Simulation summary

Mg1 Pt1 in P2₁3, #198; DFT (LDA); average DOS within approximately ±0.2 eV of the Fermi level: 0.372 states/eV per atom
MgRu2 in Fd-3m; PW91; average DOS within approximately ±0.2 eV of the Fermi level: 1.328 states/eV per atom
C54 TiSi₂ in Fddd, #70, (001) biaxial strain, ε = +1%; DFT-PBEsol; average DOS within approximately ±0.2 eV of the Fermi level: 0.363 states/eV per atom; ħω_p (directional average): 5.068 eV; direction-averaged ρλ: 12.56 10⁻¹⁶ Ω m²; ΔE vs. the undeformed cell: 2.932 meV per atom; direction-averaged in-plane stress σ_ip (positive for tension): 3.380 GPa; vs measured: unstrained TiSi2 (Fddd): plasma energy 4.2 eV (Drude fit to optical constants)
Pd; DFT (LDA); average DOS within approximately ±0.2 eV of the Fermi level: 2.067 states/eV per atom; average v_F: 3.048 10⁵ m/s
Au2 Na1 in Fd3̄m, #227; DFT-PBEsol; average DOS within approximately ±0.2 eV of the Fermi level: 0.228 states/eV per atom; Hill-averaged shear modulus G_H: 32.32 GPa; Hill-averaged Young's modulus: 86.37 GPa; single-crystal elastic constant C11: 118.4 GPa; single-crystal elastic constant C12: 72.47 GPa; single-crystal elastic constant C44: 40.64 GPa
Cu2 Hf1 Ta1 in P6̄m2, #187, in the unit cell of TiTaCu₂; DFT-r2SCAN; average DOS within approximately ±0.2 eV of the Fermi level: 0.638 states/eV per atom; average v_F: 3.521 10⁵ m/s; ħω_p (directional average): 4.732 eV; unscreened plasma energy in the basal plane: 4.697 eV; Drude plasma frequency for light polarized along c: 4.801 eV; direction-averaged ρλ: 11.85 10⁻¹⁶ Ω m²
hcp Re in P6₃/mmc, #194, (0001) biaxial strain, ε_∥ = +2.4%, ε_⊥ = 0; DFT-PBEsol; average DOS within approximately ±0.2 eV of the Fermi level: 0.890 states/eV per atom; average v_F: 4.543 10⁵ m/s; ħω_p (directional average): 7.198 eV; unscreened plasma energy in the basal plane: 6.632 eV; Drude plasma frequency for light polarized along c: 8.212 eV; direction-averaged ρλ: 5.976 10⁻¹⁶ Ω m²
TaRhW2 in P4/mmm; RPBE; average DOS within approximately ±0.2 eV of the Fermi level: 1.030 states/eV per atom; average v_F: 3.856 10⁵ m/s
cubic ZrN, (001) biaxial strain, ε = +1.2%; LDA+SOC; average DOS within approximately ±0.2 eV of the Fermi level: 0.332 states/eV per atom; average v_F: 10.16 10⁵ m/s
Al1 Na1 Si1 in P4/nmm, #129; revPBE+D3(BJ); average DOS within approximately ±0.2 eV of the Fermi level: 0.119 states/eV per atom
CSi2 in I-4m2; DFT-r2SCAN; average DOS within approximately ±0.2 eV of the Fermi level: 0.196 states/eV per atom
ZrWN in P3m1; DFT (LDA); average DOS within approximately ±0.2 eV of the Fermi level: 0.309 states/eV per atom; average v_F: 6.392 10⁵ m/s
BP in P63/mmc; DFT-PBEsol; average DOS within approximately ±0.2 eV of the Fermi level: 0.268 states/eV per atom; average v_F: 10.49 10⁵ m/s; energy difference ΔE with respect to the zincblende phase: 1115 meV per atom
CrB-type CaSi; DFT-PBE; average DOS within approximately ±0.2 eV of the Fermi level: 0.454 states/eV per atom
Ag1 Al1 Ni1 Ti1 in P4mm, #99; DFT-PBEsol; average DOS within approximately ±0.2 eV of the Fermi level: 0.891 states/eV per atom; average v_F: 3.555 10⁵ m/s; spin polarisation of the electronic states near the Fermi level: 2.55 %; largest single-site spin moment (m_max): 0.256 Bohr magnetons; ħω_p (directional average): 5.272 eV; unscreened plasma energy in the basal plane: 5.754 eV
B2 YCu; DFT-PBE; average DOS within approximately ±0.2 eV of the Fermi level: 0.588 states/eV per atom; average v_F: 5.804 10⁵ m/s
Ga2 Ti1 in I4/mmm, #139; DFT-r2SCAN; average DOS within approximately ±0.2 eV of the Fermi level: 0.578 states/eV per atom; average v_F: 4.868 10⁵ m/s; ħω_p (directional average): 5.468 eV; unscreened plasma energy in the basal plane: 6.013 eV; Drude plasma frequency for light polarized along c: 4.168 eV; direction-averaged ρλ: 9.934 10⁻¹⁶ Ω m²
Ge1 Pb1 in F4̄3m, #216, in the unit cell of SnGe; r²SCAN+SOC; average DOS within approximately ±0.2 eV of the Fermi level: 0.088 states/eV per atom
gray tin (Sn), pressurized to 1.5 GPa; DFT-r2SCAN; average DOS within approximately ±0.2 eV of the Fermi level: 0.022 states/eV per atom
C2 Hf2 N1 Zr1 in P3̄m1, #164, in the unit cell of Hf₂TaC₂N; PW91; average DOS within approximately ±0.2 eV of the Fermi level: 0.162 states/eV per atom
AlB2-type VB₂ in P6/mmm, #191, pressurized to 5 GPa; DFT-r2SCAN; average DOS within approximately ±0.2 eV of the Fermi level: 0.371 states/eV per atom; average v_F: 5.210 10⁵ m/s; ħω_p (directional average): 6.251 eV; unscreened plasma energy in the basal plane: 5.892 eV; Drude plasma frequency for light polarized along c: 6.912 eV; direction-averaged ρλ: 7.158 10⁻¹⁶ Ω m²
A15 Mo₃Al in Pm3̄n, #223, in the unit cell of Mo₃Si; DFT-PBE (remark: doubtful); average DOS within approximately ±0.2 eV of the Fermi level: 0.389 states/eV per atom
Pt2In3 in P-3m1; DFT (LDA); average DOS within approximately ±0.2 eV of the Fermi level: 0.234 states/eV per atom
rock-salt CdTe in Fm3̄m, #225; DFT-PBEsol; average DOS within approximately ±0.2 eV of the Fermi level: 0.441 states/eV per atom; average v_F: 6.047 10⁵ m/s; energy difference ΔE with respect to the zincblende phase: 115.2 meV per atom
Mo1 N1 W1 in I4̄m2, #119, in the unit cell of TiMoN; vdW-DF-cx; average DOS within approximately ±0.2 eV of the Fermi level: 0.640 states/eV per atom
Ti2AlN in P63/mmc, +1.2% biaxial strain in the (0001) plane; revPBE; average DOS within approximately ±0.2 eV of the Fermi level: 0.472 states/eV per atom
Mg1 O2 Sn1 in P4̄m2, #115; SCAN (remark: doubtful); average DOS within approximately ±0.2 eV of the Fermi level: 0.045 states/eV per atom
rock-salt HfN in Fm-3m, at 12 GPa; DFT-PBE; average DOS within approximately ±0.2 eV of the Fermi level: 0.293 states/eV per atom; average v_F: 11.29 10⁵ m/s
Al1 Pt1 in R3̄m, #166; AM05; average DOS within approximately ±0.2 eV of the Fermi level: 0.265 states/eV per atom; average v_F: 9.819 10⁵ m/s
Cd1 Sc1 in Pm3̄m, #221, in the unit cell of AgCd; RPBE; average DOS within approximately ±0.2 eV of the Fermi level: 1.038 states/eV per atom; average v_F: 3.316 10⁵ m/s; ħω_p (directional average): 4.211 eV; direction-averaged ρλ: 11.07 10⁻¹⁶ Ω m²
NbWMo2 in Cmmm; AM05; average DOS within approximately ±0.2 eV of the Fermi level: 0.451 states/eV per atom; average v_F: 7.501 10⁵ m/s
D022 TiAl₃ in I4/mmm, #139, +2% uniaxial deformation along [110]; DFT-PBEsol; average DOS within approximately ±0.2 eV of the Fermi level: 0.465 states/eV per atom; average v_F: 4.386 10⁵ m/s; ħω_p (directional average): 4.168 eV; direction-averaged ρλ: 14.28 10⁻¹⁶ Ω m²; ΔE vs. the undeformed cell: 4.893 meV per atom; σ (uniaxial, tension positive): 4.978 GPa